Task: estimate the PET-OMat-S (machine-learned potential) result for a neutral Ir-site vacancy (site 1 of 2) in AlB4Ir4Zn [C2/m] (30 atoms per supercell, pure elements as reference) (remark: doubtful: it relaxed to a cell whose proportions differ from the given one's by over 8%).
Answer: formation energy 2.6 eV

Q: What does PBEsol give for a (110) thin film of CoFe (~10 Å thick, outermost Fe replaced by Al)?
A: The net magnetic moment is 1.4 μB/atom.

Task: estimate the PBE0@PBE result for GeSiO4 [Cmmm].
Answer: computed widest gap near the Fermi level 5.405 eV and computed gap between filled and empty levels 5.405 eV

Q: What does SevenNet-0 (machine-learned potential) give for Co2Rh [P-3m1]?
A: The shear modulus (Hill average) is 68.75 GPa, the Young's modulus (Hill average) is 189.2 GPa, the elastic constant C11 is 380.8 GPa, the elastic constant C12 is 258.2 GPa, the elastic constant C13 is 164.3 GPa and the elastic constant C33 is 364.7 GPa.

Task: estimate the PET-OMAD-S (machine-learned potential) result for the (110) surface plane of AlOs2Ta [Fm-3m] (8.7 Å thick film).
Answer: surface energy 3.0 J/m2

Q: What does PBEsol give for tetragonal O3RuSr [I4/mcm]?
A: The formation energy is -1.9 eV/atom.

Task: estimate the PBE result for N-site C (site 2 of 2) in β-N4Si3 [P6_3/m] (on 1 of 24 sublattice sites).
Answer: substitution energy 3.3 eV

Task: estimate the GFN1-xTB (tight binding) result for ordered Si0.5Ge0.5C [Cm].
Answer: volume 12 Å³/atom

Task: estimate the PBE result for a neutral Sn-site vacancy (next to 3 Ge and 1 Sn) in GeSi2Sn3 [P3m1] (24-site supercell).
Answer: computed gap between filled and empty levels 0.000 eV

Task: estimate the SevenNet-0+D3(BJ) (machine-learned potential) result for Sr2ZrTiO6 [I4/m].
Answer: formation energy -3.3 eV/atom

Q: What does PET-MAD-S 1.6 (machine-learned potential) give for Al6AsP4Sb [Cm]?
A: The formation energy is -0.6 eV/atom.

Task: estimate the PBE result for a neutral Li-on-Nb antisite in ferroelectric LiNbO3 [R3c] (40-atom cell).
Answer: mean outward shift of the defect site's first shell of neighbours 0.135 Å and largest shift of a host atom 0.216 Å

Task: estimate the PBE result for a neutral Ga antisite on the Co site in full-Heusler Co2GaMn (32-site supercell).
Answer: mean outward shift of the defect site's first shell of neighbours 0.064 Å and largest shift of a host atom 0.090 Å

Task: estimate the HSE06 result for SnGeO4 [P21/c].
Answer: computed band gap 2.9 eV

Task: estimate the PBEsol result for hcp Cd.
Answer: lattice constant a 2.921 Å and lattice constant c 5.688 Å
In experiments on it, a = 2.97 Å (hcp).

Q: What does PBEsol give for the (001) surface plane of GeHfO4 [P2/c] (7.4 Å thick film)?
A: The mean distance to the nearest neighbour is 1.916 Å, the distance between the film's outermost nuclei is 5.792 Å and the shortest distance between two atoms is 1.864 Å.

Q: What does PW91 give for the (001) surface plane of β-Co (15.6 Å thick film)?
A: The density of states within about 0.2 eV of the Fermi level is 1.121 states/eV per atom, the spin polarisation near the Fermi level is -74.77 % and the largest spin moment on one atom is 1.843 μB.

Q: What does PBEsol give for the (11-20) surface plane of ordered PbS0.2Se0.4Te0.4 [R3m] (6.6 Å thick film)?
A: The mean distance to the nearest neighbour is 2.799 Å, the distance between the film's outermost nuclei is 4.623 Å and the shortest distance between two atoms is 2.531 Å.

Task: estimate the r²SCAN+rVV10 result for the (10-10) surface plane of C2NbSi [P6_3mc] (5.5 Å thick film).
Answer: ionization energy 5.2 eV

Task: estimate the PBEsol+D3(BJ) result for the (11-20) surface plane of Cd2FN [R-3m] (6.9 Å thick film) (remark: doubtful).
Answer: density of states within about 0.2 eV of the Fermi level 0.182 states/eV per atom

Q: What does r²SCANh give for N substituting for O in Sc2O3 [R-3c] (1 in 24)?
A: The computed widest gap near the Fermi level is 2.486 eV, the computed gap between filled and empty levels is 2.467 eV, the net spin moment of the cell is 1 μB and the largest spin moment on one atom is 0.674 μB.
As measured, undoped Sc2O3 (Ia-3) has an optical gap of 5.65 eV (polycrystal, Tauc analysis of the UV absorption edge).

Q: What does PET-OMat-S (machine-learned potential) give for a neutral Mo antisite on the Se site in MoSeTe [P-3m1] ((0001) biaxial strain ε = +1.2% (indexed on the ordered crystal's axes), 24 atoms per cell, elemental reference states) (remark: doubtful: it includes the strain energy of another functional's geometry)?
A: The formation energy is 4.6 eV.

Task: estimate the PBEsol result for the (110) surface plane of chalcopyrite CuGaSe2 [I-42d] (7.9 Å thick film).
Answer: mean distance to the nearest neighbour 2.362 Å, distance between the film's outermost nuclei 6.670 Å and shortest distance between two atoms 2.309 Å

Task: estimate the HSE06@PBE result for the (110) surface plane of S4SnZr [Imma] (7.7 Å thick film).
Answer: computed band gap 1.9 eV

Task: estimate the TPSS result for P-site Si (site 4 of 5) in AsB6P5 [Cm] (on 1 of 15 sublattice sites) (remark: doubtful: it includes the strain energy of another functional's geometry).
Answer: substitution energy 1.6 eV

Q: What does PET-MAD-S 1.6+D3(BJ) (machine-learned potential) give for ordered Zr0.5Ti0.5SiO4 [P3]?
A: The energy of mixing from ZrSiO4 and TiSiO4 in the P321 structure is -2.040 meV/atom.

Task: estimate the PBEsol result for a neutral Al-site vacancy (next to 1 As and 3 Sb) in ordered AlAs0.5Sb0.5 [P3m1] (36-site supercell).
Answer: mean outward shift of the defect site's first shell of neighbours -0.364 Å and largest shift of a host atom 0.419 Å

Task: estimate the r2SCAN result for a (110) thin film of AlAs (thickness: approx. 14 Å).
Answer: ionization energy 5.6 eV

Task: estimate the PBEsol result for a neutral Pt vacancy (11-fold site) in Pt2Si [P31m] (27-atom cell, Pt-rich).
Answer: formation energy 0.6 eV

Q: What does r²SCAN+rVV10 give for ClOV [Pmmn]?
A: The largest spin moment on one atom is 1.868 μB.
As measured, it has an ordered moment of 1.48 μB (orthorhombic, for V, 4 K).

Q: What does LDA give for YTaCl8 [P2]?
A: The mean electron effective mass is 2.29 m_e.

Q: What does PBE give for the (11-20) surface of MgZnO2 [R-3m] (4.6 Å film)?
A: The computed band gap is 0.3 eV.
Experiment gives Mg0.5Zn0.5O (alloy) a band gap of 4.5 eV (film, metastable solid solution).